crystal & space group & system & functional & remark & result & experiment \\
\hline
CaCoNiP$_{2}$ & I$\bar{4}$m2, #119 & - & PBE & - & density of states within about 0.2 eV of the Fermi level 0.692 states/eV per atom; spin polarisation near the Fermi level -33.01 %; largest spin moment on one atom 0.584 μB & - \\
CoPd$_{3}$Fe$_{2}$ & Amm2, #38 & - & PBEsol & - & density 10.37 g/cm³; mean distance to the nearest neighbour 2.573 Å; lattice constant a 4.335 Å; lattice constant b 2.661 Å; lattice constant c 13.60 Å; mean distance from the Fe site to its 12 nearest neighbours 2.626 Å & - \\
CaHg$_{5}$ & P6/mmm, #191 & - & PET-OMAD-S (machine-learned potential) & - & elastic constant C11 64.86 GPa; elastic constant C12 36.89 GPa; elastic constant C13 29.32 GPa; elastic constant C33 45.50 GPa; elastic constant C44 -0.38 GPa & - \\
KAsF6 & R-3 & - & CHGNet 0.3.0 (machine-learned potential) & doubtful & volume 15.7 Å³ per atom & volume = 14.17 Å³/atom (291 K, diffraction) \\
AlB$_{2}$N$_{3}$ & Cm, #8 & (001)-plane biaxial strain: -1.2% & rev-vdW-DF2 & - & hole mass (harmonic mean over directions) 1.093 m_e; energy relative to the unstrained cell 4.899 meV/atom; mean in-plane stress, positive in tension -7.013 GPa & - \\
RhPd & P4/mmm, #123 & - & PBE & - & volume 14.8 Å³ per atom & - \\
TiSnS$_{4}$ & P$\bar{3}$m1, #164 & (0001)-plane biaxial strain: +1.6% & LDA & doubtful: the gap is so narrow that the bands may be crossed or inverted & calculated band gap 0.12 eV & - \\
ReO3-type tungstic oxide & - & under uniaxial strain of -0.8% in the [001] direction & WC & - & volume 13.7 Å³ per atom & unstrained WO3 (P21/c): volume = 13.22 Å³/atom (diffraction) \\
Hf$_{2}$TiSiO$_{8}$ & Cmm2, #35 & (100)-plane biaxial strain: -1% & PBE & - & lattice constant a 6.577 Å; lattice constant b 6.549 Å; lattice constant c 6.046 Å; density 7.152 g/cm³; mean distance to the nearest neighbour 1.896 Å; shortest distance from Si to its first shell of neighbours 1.805 Å & - \\
Pd6MoSi6 & P6/mmm & - & PBE & - & density 7.681 g/cm³; mean distance to the nearest neighbour 2.497 Å; lattice constant a 5.404 Å; lattice constant c 7.718 Å; mean distance from the Pd site to its 10 nearest neighbours 2.630 Å & - \\
HfPtS$_{4}$ & P2/m, #10 & under uniaxial strain of -3% in the [001] direction & MACE-MPA-0+D3(BJ) (machine-learned potential) & without LO-TO splitting & highest zone-center phonon frequency 346 cm⁻¹ & - \\
Mn$_{2}$PtNi$_{5}$ & Pmmm, #47 & under uniaxial strain of +1% in the [100] direction & PBEsol & - & net magnetic moment 1.16 μB per atom & - \\